crystal  space group  theory  volume per atom [Å3/atom]  lab value
zinc-blende CdTe  F-43m  PBEsol+D3(BJ)  32.7  volume 34.01 Å³/atom (diffraction)
AlGaPSb  Pm  PET-OMat-S (machine-learned potential)  25.3  -
Cd2AsCl  P3m1  PET-MAD-S 1.6 (machine-learned potential)  29.4  -
CdZnSeTe  P3m1  GGA-PBEsol  27.9  -
LuB6  Pm-3m  r²SCAN  9.6  -
PbMg2BaSb  Pmm2  GGA-PBEsol  29.5  -
Mg5Au2Zn5  Pm  GGA-PBE  18.3  -
Co2MoTiSi2  Pmc21  PET-OMat-S (machine-learned potential)  12.8  -
rock-salt SnSe  -  SevenNet-l3i5 (machine-learned potential)  27.8  volume 27.27 Å³/atom (diffraction)
Ga3In3Se2Te4  Cm  r²SCAN+D3(BJ)  31.9  -
ScInAl2O6  R3  MACE-MPA-0 (machine-learned potential)  10.5  -
Sn8AuPd  C222  GGA-PBEsol  24.2  -
Ir2GeSi  P21  SevenNet-l3i5 (machine-learned potential)  14.9  -
V2CrTa3C6  P-6  DFT-LDA  10.5  -
hcp Cu  P63/mmc  GGA-PBEsol  11.4  Cu (Fm-3m): volume 11.83 Å³/atom (diffraction)
Si2GeO6  C222  PBE+D3  14.7  -